Simulation summary

crystal & symmetry & expt. & theory & remark & result \\
\hline
TiO2 & Fd-3m & TiO2 (anatase, I41/amd): hole mass 0.8 m_e & GFN1-xTB (tight binding) & doubtful & orientationally averaged effective hole mass (harmonic average) 2.284 mₑ \\
Al & - & volume 16.41 Å³/atom (diffraction) & PBEsol & - & volume per atom 16.2 Å3/atom \\